Calculated properties

formula & symmetry & method & result & measured \\
\hline
scheelite-type HfGeO$_4$ & - & r2SCAN+rVV10 & unit-cell edge length a 4.845 angstrom; unit-cell parameter c 10.483 angstrom & a = 4.862, c = 10.497 Å \\
yellow-phase CsSnI$_3$ & Pnma & BLYP & unit-cell edge length a 11.655 angstrom; b-axis lattice constant 4.961 angstrom; unit-cell parameter c 18.331 angstrom & a = 10.35, b = 4.763, c = 17.684 Å (300 K, diffraction, on the paper's own axes) \\
Ba$_2$BiInS$_5$ & Cmc2$_1$ & BLYP & unit-cell edge length a 4.276 angstrom; b-axis lattice constant 19.065 angstrom; unit-cell parameter c 13.291 angstrom & a = 4.253, b = 18.252, c = 12.685 Å (293 K, diffraction, on the paper's own axes) \\
rock-salt ThC & Fm-3m & r2SCANh & unit-cell edge length a 5.368 angstrom & a = 5.346 Å (fcc) \\
ErBiW2O9 & Pnma & r2SCANh & unit-cell edge length a 31.783 angstrom; b-axis lattice constant 5.612 angstrom; unit-cell parameter c 3.929 angstrom & a = 32.112, b = 5.64, c = 3.958 Å (293 K, diffraction, on the paper's own axes) \\
Au & - & DFT (PBE) & unit-cell edge length a 4.157 angstrom & a = 4.079 Å (fcc, 298 K, X-ray diffraction) \\
rutile-type CrO$_2$ & - & r2SCAN+D3 & unit-cell edge length a 4.393 angstrom; unit-cell parameter c 2.908 angstrom & a = 4.41 Å \\
MoF$_5$ & C2/m & vdW-DF-cx & unit-cell edge length a 9.759 angstrom; b-axis lattice constant 14.463 angstrom; unit-cell parameter c 5.340 angstrom; ∠(a, c) 94.46 deg & a = 9.472, b = 14.12, c = 5.086 Å (single crystal, 100 K, single-crystal XRD, on the paper's own axes) \\
PbBrF & P4/nmm & DFT (PBE) & unit-cell edge length a 4.143 angstrom; unit-cell parameter c 8.590 angstrom & a = 4.18, c = 7.59 Å (PbFCl type) \\
CeMoO$_4$Cl & Pc & revPBE & unit-cell edge length a 9.840 angstrom; b-axis lattice constant 6.020 angstrom; unit-cell parameter c 7.931 angstrom; ∠(a, c) 90.06 deg & - \\
PbBiO2Cl & Cmcm & DFT (PBE) & unit-cell edge length a 5.716 angstrom; b-axis lattice constant 12.719 angstrom; unit-cell parameter c 5.655 angstrom & a = 5.627, b = 12.425, c = 5.575 Å (diffraction, on the paper's own axes) \\
Cs$_2$Hg$_6$S$_7$ & P4$_2$nm & optB86b-vdW & unit-cell edge length a 14.077 angstrom; unit-cell parameter c 4.191 angstrom & a = 14.063, c = 4.189 Å (215 K, diffraction) \\
A15 Ti$_3$Au & - & r2SCAN meta-GGA & unit-cell edge length a 5.083 angstrom & a = 5.097 Å (A15) \\
triclinic CuWO$_4$ & - & r2SCAN+D3 & unit-cell edge length a 4.683 angstrom; b-axis lattice constant 4.861 angstrom; unit-cell parameter c 5.833 angstrom; unit-cell parameter α 87.96 deg; ∠(a, c) 82.77 deg; γ 87.36 deg & a = 4.71, b = 5.845, c = 4.888 Å (on the paper's own axes) \\
cubic GeTe & Fm-3m & HSEsol & unit-cell edge length a 5.894 angstrom & a = 6.009 Å (NaCl type, high-temperature cubic phase, above about 720 K) \\
AlB2-type UB$_2$ & - & r2SCAN+D3 & unit-cell edge length a 3.070 angstrom; unit-cell parameter c 4.036 angstrom & a = 3.133, c = 3.987 Å (AlB2 type) \\